Simulation summary

* Na5Li3Nb8O24 in R3: evGW0 calculated electronic band gap 5.30 eV
* rhombohedral ordered Na0.5Li0.5PbF3 in R3, no. 146: r²SCAN polar well depth -7.7 meV/atom, polarization switching barrier 32.9 meV/atom
* tetragonal platinous oxide in P4_2/mmc, no. 131: PET-MAD, harmonic (on a structure that the potential relaxed and DFT didn't) lowest zone-center optical phonon frequency (MLIP, imaginary shown as negative) 147 cm⁻¹, highest Γ-point phonon frequency without LO-TO splitting (machine-learning potential) 677 cm⁻¹, lowest cell-doubling zone-boundary phonon frequency (MLIP, imaginary modes shown as negative) 54 cm⁻¹, wavenumber of the largest imaginary mode from a machine-learned force field (written as negative, 0 if absent) 0 cm⁻¹, highest phonon frequency from a machine-learned interatomic potential 683 cm⁻¹, average vibrational frequency calculated with a machine-learned force field 370 cm⁻¹ [experiment: highest zone-centre phonon = 657 cm⁻¹ (B1g, highest of Raman-active modes only, Raman scattering)]
* trigonal La2SbCl2 in P-3m1, no. 164: r2SCAN+rVV10 net magnetization 0.00 μB/atom
* tetragonal Mg2Mn3Se3S2 in I4/mmm, no. 139: r²SCAN density 4.48 g/cm3, signed distance to the hull of all other phases (positive above) 41 meV/atom, cohesion energy 3.85 eV per atom
* BaI2 in P-62m: r2SCAN, for one domain at 0 K absolute value of the piezoelectric charge constant d_33 along the c axis 0.0 pC/N
* LiHCl2 in Pmn21: r²SCAN mean atomic volume 17.0 Å³/atom
* orthorhombic KY(TeO3)2 in Pnma, no. 62: r²SCAN ΔE_f -2.04 eV per atom
* chalcopyrite lithium aluminum ditelluride: DD-r2SCANH with spin-orbit coupling smallest vertical gap relative to the band gap E_g, both from DD-r2SCANH 0.00 eV
* CaAl4O7 in R-3: HSE calculated smallest valence-to-conduction band separation at the same k-point 5.06 eV
* BaSnTeS in P4mm: r2SCAN+rVV10 ΔE_f -1.33 eV per atom
* monoclinic AgIn2Te3I in Cm, no. 8: r²SCAN net magnetization 0.00 μB/atom
* tetragonal Zr3TeSe in I4mm, no. 107: r²SCAN ΔE_f -1.02 eV per atom
* tetragonal LiNi2FeO4 in I4/mmm, no. 139: r2SCAN+U, Reuss's bound at 300 K r2SCAN+U Reuss bulk modulus B_R at 300 K 172.7 GPa
* rhombohedral Nb9Pd in R-3m, no. 166: r2SCAN+rVV10 net magnetization 0.00 μB/atom
* orthorhombic ZnGaON in Pmn2_1, no. 31: r2SCAN, of the electrons alone, at long wavelengths double refraction 0.054, index of refraction 2.193
* tetragonal Pd2CdGa in P4/mmm, no. 123: r²SCAN ΔE_f -0.56 eV per atom
* rhombohedral La2NH in R-3m, no. 166: r²SCAN ΔE_f -1.04 eV per atom
* Sr3SnS4 in R3m: r2SCAN+rVV10 CBM effective mass 0.46 mₑ
* hexagonal Ra3Pd2Hg4 in P-62m, no. 189: r²SCAN ΔE_f -0.50 eV per atom
* NaLiAs2Se4 in Pc: r²SCAN r2SCAN-calculated ε_inf 8.09
* tetragonal Cs2TiOF4 in P4mm, no. 99: r²SCAN mean atomic volume 21.8 Å³/atom
* monoclinic Ge7Sb2Se10 in Cm, no. 8: r2SCAN+rVV10, at 0 K, by one route P_sp 55.1 μC/cm2
* monoclinic NbSeS2 in P2_1/m, no. 11: r2SCAN+rVV10 net magnetization 0.00 μB/atom
* trigonal potassium germanium fluoride in P-3m1, no. 164: r²SCAN density 3.50 g/cm3, signed distance to the hull of all other phases (positive above) -67 meV/atom, cohesion energy 4.21 eV per atom [experiment: density = 3.32 g/cm³]
* tetragonal palladous oxide: r2SCAN+rVV10 mean atomic volume 12.4 Å³/atom [experiment: volume = 12.23 Å³/atom (diffraction)]
* tetragonal Pt5PbGe in P4/nmm, no. 129: r²SCAN mean atomic volume 16.9 Å³/atom
* cubic plumbous oxide in P2_13, no. 198: r²SCAN ΔE_f -1.19 eV per atom [experiment: PbO (litharge, P4/nmm): formation enthalpy = -217.3 kJ/mol (298 K)]
* tetragonal BiThTe in P4/nmm, no. 129: r²SCAN ΔE_f -1.07 eV per atom
* orthorhombic strontium zincate in Pnma, no. 62: r²SCAN electron DOS mass 0.34 mₑ, lightest principal electron mass 0.31 mₑ, electron effective mass in the heaviest direction 0.39 mₑ, vertical energy gap from the conduction band edge to the next band up 1.68 eV, hole density-of-states effective mass 7.08 mₑ, hole effective mass in the lightest direction 0.84 mₑ
* trigonal ordered Sr0.5Ca0.5AgP in P-3m1, no. 164: r2SCAN+rVV10 CBM effective mass 0.61 mₑ
* Hg3ZrTe2Br6 in P63mc, no spin: r2SCAN+rVV10 calculated smallest valence-to-conduction band separation at the same k-point 2.72 eV